Calculations on ScTlS2 [P63/mmc] with GW (G₀W₀@PBEsol) yield a computed band gap of 1.51 eV. In experiments on it, the band gap is 1.51 eV (optical).